Simulation summary

Q: What does DFT-PBEsol give for Pb3STe2 (space group I4/mmm) (ε_[001] = +2.4%, uniaxial)?
A: The ΔE vs. the undeformed cell is 6.172 meV atom⁻¹ and the uniaxial stress σ (positive in tension) is 2.527 GPa.

Task: estimate the DFT-r2SCAN result for HfN2Zr (space group P4/mmm) (+1.6% biaxial strain parallel to (001)).
Answer: calculated E_gap 0.00 eV

Task: estimate the PET-MAD-S 1.6 (machine-learned potential) result for Mg5Se2Te3 (space group C2/m) (+3.38% shear strain between [100] and [010]).
Answer: ΔE vs. the undeformed cell 2.816 meV atom⁻¹ and shear stress component 1.144 GPa

Task: estimate the DFT-PBEsol result for CaPbF4 (space group R-3m).
Answer: bulk modulus B 81 GPa

Q: What does DFT-PBEsol give for rhombohedral B13C2 (+1.5% biaxial strain parallel to (10-10))?
A: The average DOS within approximately ±0.4 eV of the Fermi level is 0.212 states/eV per atom.

Task: estimate the revPBE result for Ti3Ni3SiGe2 (space group P-62m).
Answer: mean atomic volume 14.0 Å³ per atom

Q: What does DFT-PBEsol give for AlInN2 (space group P4/mmm)?
A: The bulk modulus B is 212 GPa.

Q: What does DFT-PBEsol give for Cd7S5Se2 (space group R3m)?
A: The average electron effective mass is 0.09 m_0.

Task: estimate the DFT (LDA) result for As2B5P3 (space group R3m) (ε_[0001] = -3%, uniaxial).
Answer: mean atomic volume 11.8 Å³ per atom

Q: What does PET-MAD-S 1.6 (machine-learned potential) give for B5N4P (space group R3m) (-4.5% biaxial strain parallel to (0001))?
A: The mean atomic volume is 6.4 Å³ per atom.

Task: estimate the DFT-PBE result for NiWNb2Mo4 (space group P4/mmm).
Answer: DOS at the Fermi level 1.236 states/eV per atom

Q: What does SevenNet-0 (machine-learned potential) give for Co7Ge6Nb4 (space group Im-3m)?
A: The G_Hill is 60.53 GPa, the Young's modulus E in the Hill approximation is 164.9 GPa, the C11 is 288.1 GPa, the C12 is 155.0 GPa, the C44 is 56.81 GPa and the ν (Hill average) is 0.362.

Q: What does DFT-PBEsol give for HgZnSe2 (space group R3m) (remark: without LO-TO splitting)?
A: The highest phonon wavenumber at q = 0 (without LO–TO splitting) is 210 cm^-1.

Task: estimate the DFT-r2SCAN result for Hf5N6Zr (space group P-6m2).
Answer: average DOS within approximately ±0.4 eV of the Fermi level 0.234 states/eV per atom

Q: What does DFT-PBEsol give for AgCuMn2Sb2 (space group P-4m2)?
A: The unit-cell edge length a is 3.947 Å, the c lattice constant is 6.772 Å, the density is 8.260 g/cm3, the average nearest-neighbor distance ⟨d_NN⟩ is 2.698 Å, the minimum first-shell coordination distance d_min of Ag is 2.791 Å and the maximum first-shell bond length around silver is 2.900 Å.

Task: estimate the DFT-PBEsol result for BeCd3S3Se (space group R3m).
Answer: density 4.825 g/cm3, average nearest-neighbor distance ⟨d_NN⟩ 2.294 Å, unit-cell edge length a 7.943 Å, c lattice constant 9.853 Å and average nearest-neighbor distance at the 4-coordinate Be site 2.168 Å

Task: estimate the DFT-PBEsol result for AlO3Sc (space group R32).
Answer: average electron effective mass 1.79 m_0

Q: What does r²SCAN+rVV10 give for BiS4SbSn (space group R3m)?
A: The mean atomic volume is 24.8 Å³ per atom.

Q: What does DFT-PBEsol give for AgAl2Cd4Ir (space group R3m)?
A: The mean atomic volume is 19.1 Å³ per atom.

Q: What does DFT-PBEsol give for B2 CuPd (space group Pm-3m) (-1% biaxial strain in the (001) plane) (remark: doubtful)?
A: The average DOS within approximately ±0.2 eV of the Fermi level is 0.711 states/eV per atom.

Task: estimate the DFT-PBE result for tetragonal HfO2 (-1% biaxial strain parallel to (110)).
Answer: calculated E_g (direct) 4.727 eV
When unstrained HfO2 (phase not stated) is measured, the smallest direct gap is 5.9 eV.

Q: What does PBEsol+D3(BJ) give for AlGa2In3N6 (space group Cm)?
A: The calculated E_g (direct) is 0.611 eV.

Task: estimate the rev-vdW-DF2 result for CdGeSb2Te5 (space group P3m1) (+2% biaxial strain parallel to (0001)).
Answer: calculated E_g (direct) 0.286 eV

Task: estimate the SevenNet-0 (machine-learned potential) result for CoMnTi (space group Imma) (remark: without LO-TO splitting).
Answer: highest phonon wavenumber at q = 0 (without LO–TO splitting) 356 cm^-1

Task: estimate the DFT-PBE result for CaMnO3 (space group Pnma) (spins alternating (010) planes).
Answer: calculated E_gap 0.62 eV
Experiment gives CaMnO3 (Pnma) an optical gap of 1.55 eV (at room temperature, from the onset of optical conductivity).

Q: What does GFN1-xTB (tight binding) give for rutile (O2Ti)?
A: The relative total energy (Pbcn phase taken as zero) is 38.65 meV atom⁻¹.

Q: What does DFT-r2SCAN give for Li8VO6 (space group R-3) (remark: doubtful: it includes the strain energy of another functional's geometry)?
A: The enthalpy of formation is -2.19 eV/atom.

Task: estimate the DFT (LDA) result for Si4TaV (space group P2) (+3% (001) biaxial strain, out-of-plane dimension fixed).
Answer: average DOS within approximately ±0.4 eV of the Fermi level 0.412 states/eV per atom and ⟨σ_∥⟩ (tension positive) 13.40 GPa

Task: estimate the PBE+U result for BiFe2GdO6 (space group Pmc2_1).
Answer: unit-cell edge length a 7.821 Å, lattice parameter b 5.440 Å and c lattice constant 5.687 Å

Task: estimate the DFT-PBE result for FeIrP (space group Amm2) (-3% (001) biaxial strain, out-of-plane dimension fixed).
Answer: highest spin moment of any atom 2.282 Bohr magnetons and ⟨σ_∥⟩ (tension positive) -17.54 GPa

Q: What does DFT-PBE give for O3Y2 (space group P-3m1) (at the lattice parameters of La2O3)?
A: The lowest zone-centre optic mode frequency (negative when imaginary) is -92.38 cm^-1, the mean electronic dielectric constant ε_∞ is 4.459, the long-wavelength refractive index n_∞ averaged over polarisation directions is 2.112 and the n_e − n_o is -0.013.
In the lab, unstrained O3Y2 (Ia-3) shows an electronic permittivity of 3.72 (square of refractive index) and a refractive index of 1.86 (at 4000 nm).

Task: estimate the DFT-PBEsol result for Li2Nb2O3S3 (space group R3).
Answer: mean atomic volume 14.6 Å³ per atom